DFT results

1. AlAsO₄ (space group #227): r2SCAN volume 10.4 Å3/atom [observed: AlAsO4 (P3121): volume 13.68 Å³/atom (diffraction)]
2. SnSeTe (space group P-3m1), +3% biaxial strain in the (0001) plane: rVV10 volume 29.7 Å3/atom
3. Al₂PAs (space group #26): PET-OMat-S (machine-learned potential) volume 22.1 Å3/atom
4. HgCd₄SeTe₄ (space group #160): SevenNet-l3i5 (machine-learned potential) volume 35.2 Å3/atom
5. TaNiB4 (space group Cmmm): PBEsol volume 8.3 Å3/atom
6. Be2CuAlTe4 (space group I-42m), at 4.5 GPa: r2SCAN volume 23.4 Å3/atom
7. SrCaCd₂ (space group #225): r2SCAN+SOC volume 30.4 Å3/atom
8. sphalerite-type CdTe, +1.5% axial strain in the [110] direction: PBEsol volume 34.3 Å3/atom [observed: unstrained CdTe (F-43m): volume 34.01 Å³/atom (diffraction)]
9. KNaAsH (space group P3m1): PBEsol volume 23.8 Å3/atom
10. NbW₃ (space group #123): AM05 volume 16.1 Å3/atom
11. BaZrN₂ (space group #122): PBEsol volume 18.9 Å3/atom
12. SrCaSn₂Te₃S (space group #6): HSE06 volume 32.8 Å3/atom
13. Ti2InS (space group R3m): HSEsol volume 16.9 Å3/atom
14. LaFCl₂ (space group #160): HSE06+D3(BJ) volume 23.0 Å3/atom
15. Bi₃SbSe₆ (space group #160): PET-OMAD-S+D3(BJ) (machine-learned potential) volume 26.1 Å3/atom
16. MgTi₂Cu₃ (space group #123): SOGGA volume 14.3 Å3/atom
17. AgAlSiSe₄ (space group #82): PET-OMAD-S (machine-learned potential) volume 23.7 Å3/atom
18. MgHg₄SeTe₄ (space group #44), at 4 GPa: PET-OMAD-S (machine-learned potential) volume 30.4 Å3/atom
19. Ag₃O₂ (space group #166): r2SCAN volume 16.5 Å3/atom
20. Pb₂Ge₃C (space group #44): MS-PBEl volume 24.0 Å3/atom
21. AgPtCu (space group #129): r2SCAN volume 14.6 Å3/atom
22. Zr2CO (space group R-3m): AM05 volume 12.3 Å3/atom
23. Hg₂AlGa₃Se₄ (space group #8): PBEsol volume 26.5 Å3/atom
24. SrCdO₂ (space group #123): r2SCAN volume 15.7 Å3/atom
25. Bi₂GeS (space group #122): HISS volume 33.9 Å3/atom
26. KLiZrF6 (space group P312): MS-PBEl volume 17.1 Å3/atom
27. KC (space group #71): PBEsol volume 25.3 Å3/atom [observed: KC (C2/m): volume 32.07 Å³/atom (diffraction)]
28. TlSbTe₂ (space group #160): BLYP volume 39.6 Å3/atom [observed: TlSbTe2 (R-3m): volume 32.93 Å³/atom (diffraction)]
29. LaAg₄In₂ (space group #139): PET-MAD-S 1.6 (machine-learned potential) volume 21.3 Å3/atom
30. BaSnF₆ (space group #166): HSE06 volume 15.4 Å3/atom
31. AlB₂N₃ (space group #44): PBEsol volume 7.2 Å3/atom
32. Sc₂RuIn (space group #123): r2SCAN+SOC volume 19.4 Å3/atom [observed: volume 19.23 Å³/atom (293 K, diffraction)]